Calculated properties

crystal, space group, system, functional, remark, result, observed
ReB4, P63/mmc, -, HSE06+D3, -, bulk modulus 351 GPa, -
MgO, -, -, LAK, -, longitudinal speed of sound 9.92 km/s; transverse speed of sound 6.17 km/s; Debye temperature 961 K, "longitudinal speed of sound = 9.692 km/s, transverse speed of sound = 6.046 km/s (rock salt, 298 K, Hill average of single-crystal elastic constants, ultrasonic pulse), Debye temperature = 940 K (from elastic constants, low-temperature limit)"
antifluorite K₂O, -, -, PBEsol, -, volume 21.2 Å³ per atom, volume = 22.22 Å³/atom (diffraction)
wurtzite BeO, P63mc, -, rev-vdW-DF2, -, energy of formation -2.93 eV per atom, "formation enthalpy = -609.4 kJ/mol (bromellite, 298.15 K)"
chalcopyrite CuInSe2, I-42d, -, r²SCANh, -, isotropic shear modulus 24.2 GPa; isotropic Young's modulus 64.1 GPa; isotropic Poisson's ratio 0.328; elastic constant C11 80.5 GPa; elastic constant C12 52.2 GPa; elastic constant C13 52.7 GPa, "shear modulus = 21.81 GPa (polycrystal, 295 K, from pulse-echo speeds of sound), Young's modulus = 68.8 GPa (chalcopyrite, ultrasound), Poisson's ratio = 0.35 (polycrystal, 295 K, from pulse-echo speeds of sound)"
InN, -, using the r²SCAN-relaxed structure, AFQMC, "in a supercell of 12 atoms, carried to the infinite crystal by the RPA", volume 15.5 Å³ per atom, volume = 15.39 Å³/atom (diffraction)
alpha-Bi₂O₃, -, using the r²SCAN-relaxed structure, QSGW with the vertex, -, calculated band gap 4.09 eV, band gap = 2.8 eV (approximate)
V₄GaS₈, No. 216, -, r2SCAN, -, elastic constant C33 137 GPa; elastic constant C44 57.4 GPa; elastic constant C66 57.4 GPa, -
AgTlSe₂, No. 162, -, r²SCAN-L, -, volume 28.9 Å³ per atom, volume = 28.01 Å³/atom (diffraction)
ScF3, Pm-3m, -, SCAN, -, bulk modulus 103 GPa, "bulk modulus = 60 GPa (powder, high-pressure diffraction in silicone oil)"
chalcopyrite InAgTe₂, -, -, LDA, -, lattice constant a 6.354 Å; lattice constant c 12.631 Å, "a = 6.43, c = 12.64 Å (chalcopyrite, polycrystal, X-ray powder diffraction)"
delta-PbCsI₃, -, -, r2SCAN, -, energy of formation -1.21 eV per atom, "formation enthalpy = -538.9 kJ/mol, or -1.117 eV/atom (solution calorimetry in DMSO)"